DFT results

Be2Al [#227] (spin-orbit: if heavy) was studied in anisotropic Eliashberg theory in r²SCAN, where its superconducting temperature by anisotropic Eliashberg theory in r2SCAN, with any correction for spin-orbit coupling equals 7.2 K.
trifluorosulfonium tetrafluoroborate [#197] was studied in r²SCAN+rVV10, harmonic, where its lowest optical phonon at Γ (negative if imaginary) by r2SCAN equals 39 cm⁻¹, its highest phonon at Γ without the LO shift by r2SCAN equals 1187 cm⁻¹, its lowest phonon among the waves that double the cell (negative if imaginary) by r2SCAN equals -2 cm⁻¹ and its top of the phonon spectrum by r2SCAN equals 1211 cm⁻¹.
Within PBEsol, NaMo3Re3Te6Se2 [#146] (carriers: holes, per-atom: 0.1) is found to have a superconducting temperature with 0.1 holes per atom of 18.8 K, a superconducting temperature by anisotropic theory with 0.1 holes per atom of 19.2 K, an electron-phonon coupling λ with 0.1 holes per atom of 1.65 and a logarithmic mean energy of the phonons that couple with 0.1 holes per atom of 11.2 meV.
Within Ziman's formula (on r²SCAN's electron-phonon coupling, with PBEsol's spin-orbit correction), B2 IrAl [Pm-3m] (spin-orbit: if heavy) is found to have a rise of the phonon-limited resistivity with temperature at 300 K in r2SCAN, with any correction for spin-orbit coupling of 0.381 % per K.
Within r²SCAN+rVV10, a (1 2 -1)-oriented KMg2BiSe surface [#14] is found to have a surface energy of 0.41 J/m2.
Within QSGW with the vertex, zinc-blende BP [F-43m] is found to have a band gap by QSGW with the vertex of 2.25 eV and a least direct gap by QSGW with the vertex of 4.62 eV. Measurements on it find a band gap of 2.0 eV (300 K). Measurements on BP (F-43m) find a smallest direct gap of 4.25 eV (film, photo- and electroreflectance).
Within AMSET without the carriers' screening of phonons (r²SCAN's bands fitted to HSE06's, with spin-orbit coupling), CuIn3Se5 [#1] is found to have a share of polar phonons in the pure crystal's scattering of electrons at 600 K of 96 %, a ratio of the best axis's peak power factor with electrons at 600 K by AMSET to the worst axis's at that doping of 1.2, a peak power factor with electrons at 600 K by AMSET along the best axis of 5.7 μW/(cm K²), a conductivity with 10¹⁹ electrons per cm³ at 600 K by AMSET of 230 S/cm and a mobility with 10¹⁹ electrons per cm³ at 600 K by AMSET of 144 cm²/(V s).
ordered Sn1.5Ge0.5O3 [#146] was studied in TASK, where its calculated excess of the least direct gap over the band gap in TASK equals 0.00 eV.
Within r²SCAN, a (10-11)-oriented Tl3TeO6 surface [#146] (remark: perhaps lowered by a distortion) is found to have a surface energy of 0.39 J/m2.
Within HSE06, SrSn2P2 [#166] is found to have a calculated band gap of 0.06 eV.
ordered In0.25Al0.75Sb [#215] was studied in Boltzmann equation in r²SCAN+rVV10, where its share of the lattice thermal conductivity that is tunnelling between modes at 300 K by the Boltzmann equation in r2SCAN equals 0.64 %, its ratio of the best direction's lattice thermal conductivity to the worst's at 300 K by the Boltzmann equation in r2SCAN equals 1.00, its lattice thermal conductivity in its worst direction at 300 K by the Boltzmann equation in r2SCAN equals 20.96 W/(m K), its mean width of the phonons, as a share of their frequency, at 300 K by the Boltzmann equation in r2SCAN equals 0.35 % and its mean lattice thermal conductivity at 300 K by the Boltzmann equation in r2SCAN equals 20.96 W/(m K).
Within r²SCAN+rVV10, a (2 1 1)-oriented SbTe surface [#225] is found to have a surface energy of 0.25 J/m2.